MACE-MPA-0 (machine-learned potential) run on lithium metasilicate (Li₂SiO₃) (Cmc2₁, No. 36) finished: formation enthalpy = -2.7 eV per atom; vs measured: formation enthalpy -1649.5 kJ/mol, or -2.8493 eV/atom (single crystal, 298.15 K)
DFT-r2SCAN run on Li₄Au₂GePb (R3m, No. 160) (remark: doubtful: it includes the strain energy of another functional's geometry) finished: formation enthalpy = -0.5 eV per atom
SevenNet-l3i5 (machine-learned potential) run on MgZn3Se4 (P3m1) finished: formation enthalpy = -0.8 eV per atom
DFT-PBE run on zinc-blende titanium monoantimonide finished: formation enthalpy = 0.2 eV per atom; vs measured: TiSb (P63/mmc): formation enthalpy -127 kJ/mol (give or take 0.025, at 298 K, by direct synthesis calorimetry)
DFT-r2SCAN run on cobalt(II) chloride (CoCl₂), freestanding sheet finished: formation enthalpy = -1.0 eV per atom
DFT-PBEsol run on MnS (P63/mmc) finished: formation enthalpy = -0.6 eV per atom; vs measured: MnS (Fm-3m): formation enthalpy -207.1 kJ/mol (298 K, HF solution calorimetry)
DFT-PBE run on SrLaInO4 (I4mm) finished: formation enthalpy = -2.5 eV per atom
DFT-PBE run on TiWGe2Si2 (C2) finished: formation enthalpy = -0.2 eV per atom
DFT-PBE run on LiBaLaHf₃O₉ (P3m1, No. 156) finished: formation enthalpy = -3.2 eV per atom
SevenNet-0+D3(BJ) (machine-learned potential) run on MgZnSc₄O₈ (F4̄3m, No. 216) finished: formation enthalpy = -3.2 eV per atom
PET-OMAD-S (machine-learned potential) run on NbP (P-6m2) finished: formation enthalpy = -1.1 eV per atom
DFT-PBEsol run on NbSi2C3 (I-4m2) finished: formation enthalpy = 0.1 eV per atom